Simulation summary

* UPt3 in P63/mmc, (0001) surface, 5.0 Å film: r2SCAN magnetic moment per atom 0.47 μB per atom
* tetragonal Fe5Ir4 in I4/mmm: mBEEF (remark: not the ground state) magnetic moment per atom 1.65 μB per atom
* NiPt in P2/m: r2SCAN magnetic moment per atom 0.59 μB per atom [observed: Ni0.5Pt0.5 (alloy, Fm-3m): saturation moment per atom 0.22 μB (average moment per atom)]
* orthorhombic DySBr in Pmmn, 2D sheet, layer count 2: r²SCAN+D3(BJ) magnetic moment per atom 1.67 μB per atom
* cubic Ba2ZrMnO6 in Fm-3m: HSE06 (remark: not the ground state) magnetic moment per atom 0.30 μB per atom
* monoclinic Cu4CoSi2S7 in C2: MS1 (remark: not the ground state) magnetic moment per atom 0.21 μB per atom
* rhombohedral Ti6Co7 in R-3m: PBEsol magnetic moment per atom 0.12 μB per atom
* tetragonal Fe4Pt3Ni in P4/mmm: LDA magnetic moment per atom 1.59 μB per atom
* LiCrSe2, (11-20)-oriented film, ~7 Å slab cut parallel to {110} of the cubic parent structure, with Cu occupying the outermost Li sites: PBEsol magnetic moment per atom 0.75 μB per atom
* monoclinic Zr3MnIn6 in Pm: r2SCAN magnetic moment per atom 0.35 μB per atom
* L10 NiFe in P4/mmm: PBEsol magnetic moment per atom 1.58 μB per atom [observed: Fe0.5Ni0.5 (alloy, Fm-3m): saturation moment per atom 1.69 μB (experimental value quoted from Swartzendruber et al.)]
* monoclinic CsMoO3 in P2_1/m: BLYP magnetic moment per atom 0.20 μB per atom
* Co5Pt4 in I4/mmm, (100) surface, 7.8 Å film: r2SCAN magnetic moment per atom 1.31 μB per atom
* monoclinic VNbO4 in C2/m, (001) face, film 6.2 angstroms in thickness: HISS magnetic moment per atom 0.33 μB per atom
* monoclinic V2Sn3Te10 in C2/m: r2SCAN magnetic moment per atom 0.22 μB per atom
* GdP, (001)-oriented film, roughly 8 Å in thickness, outermost Gd sites occupied by La: PBEsol magnetic moment per atom 1.16 μB per atom
* cubic V6AlSn in Pm-3: optB88-vdW magnetic moment per atom 0.22 μB per atom
* Mn2Fe3Co2, (110) film, about 11 Å thick (on the ordered crystal's own axes), with Ni for the outermost Co: PBEsol magnetic moment per atom 1.76 μB per atom
* orthorhombic H2MnOCl2 in Pnma, (100) face, film 13.3 angstroms in thickness: r2SCAN magnetic moment per atom 0.83 μB per atom
* Ti2Co3Ga in P-3m1: WC magnetic moment per atom 0.33 μB per atom
* HfVO4, (001) film, about 10 Å thick ({110} on the underlying tetragonal axes): HISS magnetic moment per atom 0.17 μB per atom
* cubic ScHfRhCo in F-43m, (110) face, film 4.5 angstroms in thickness: r2SCAN magnetic moment per atom 0.10 μB per atom
* triclinic NiCO5 in P1, 2D sheet, layer count 2: TASK (remark: doubtful: the run may have ended in a false, metastable or unconverged electronic or spin state) magnetic moment per atom 0.29 μB per atom
* rhombohedral NdOF, (0001) face, film 6.5 angstroms in thickness: PBEsol magnetic moment per atom 1.00 μB per atom
* Ba2CoN2, (001)-oriented film, ≈13-Å-thick layer with the outermost N substituted by P, indices in the ordered crystal's lattice basis: HSE06 magnetic moment per atom 0.60 μB per atom
* BaNiF6, (11-20)-oriented film, roughly 11 Å in thickness, outermost F sites occupied by Cl: HSE06 (remark: doubtful: the run may have ended in a false, metastable or unconverged electronic or spin state) magnetic moment per atom 0.10 μB per atom
* rock-salt GdBi: MS-B86bl magnetic moment per atom 3.50 μB per atom
* hexagonal RuCoNi2 in P-6m2: BEEF-vdW magnetic moment per atom 0.67 μB per atom
* UPS in P4/nmm: LDA+SOC magnetic moment per atom 0.17 μB per atom [observed: saturation moment per atom 0.3433 μB (single crystal, 20 K, vibrating-sample magnetometry)]
* orthorhombic MnV2WO8 in Cmmm: PBEsol magnetic moment per atom 0.49 μB per atom
* hexagonal CoO in P6_3mc, (10-10) face, film 9.3 angstroms in thickness: HISS (remark: not the ground state) magnetic moment per atom 1.50 μB per atom
* monoclinic NdO2 in C2/m: TASK magnetic moment per atom 1.00 μB per atom